TiRh₂ [Cmmm], -0.5% equibiaxial strain in (001) by r2SCAN -> longest distance from Rh to its first shell of neighbours 2.843 Å, strain normal to the (001) plane 0.514 %
calcium nitride hydride [R3̄m] by evGW@r²SCAN -> calculated band gap 3.73 eV
Pb₂CdI₆ [P3̄1m], under 3 GPa by HSE06+D3 (remark: without LO-TO splitting) -> top optical phonon 130 cm-1
Ca₈N₂Bi₂TeSe [Amm2] by r2SCAN -> volume 25.9 Å³/atom
Rh₂CuAl [Fm3̄m] by PBEsol+DMFT -> largest lasting moment of a d shell in the paramagnet 0.100 μB, largest instantaneous moment of a d shell 1.147 μB, mass enhancement of the quasiparticles 1.143
lithium oxide [P4₂/mnm], -1.2% equibiaxial strain in (110) by r2SCAN -> volume 9.1 Å³/atom; vs lab value: unstrained Li2O (Fm-3m): volume 8.26 Å³/atom (diffraction)
Sc3Ni2Hg [P4/mmm], on the lattice of Sc3Ni2Zn by PBEsol -> mean distance to the nearest neighbour 2.707 Å, mean distance from the Hg site to its 14 nearest neighbours 3.049 Å
SnGe₃O₆ [R3], under 1 GPa by r²SCAN+rVV10 -> lowest optical phonon at the zone centre (negative if imaginary) 133.1 cm⁻¹